At the PBE level, marcasite-type FeP2 shows a cell volume per atom of 13 Å^3/atom.
At the PBEsol level, WMo2N3 (space group P-3m1) (+0.8% biaxial strain in the (0001) plane) shows a cell volume per atom of 10 Å^3/atom.
According to PET-OMAD-S (machine-learned potential), InCl (space group Cmcm, #63) (+2.4% [010] uniaxial strain) has a cell volume per atom of 28 Å^3/atom. When unstrained InCl (P213) is measured, the volume is 29.56 Å³/atom (diffraction).
According to PBEsol, ordered Mg0.5Zn0.5 (space group P63/mmc, #194) has a cell volume per atom of 17 Å^3/atom.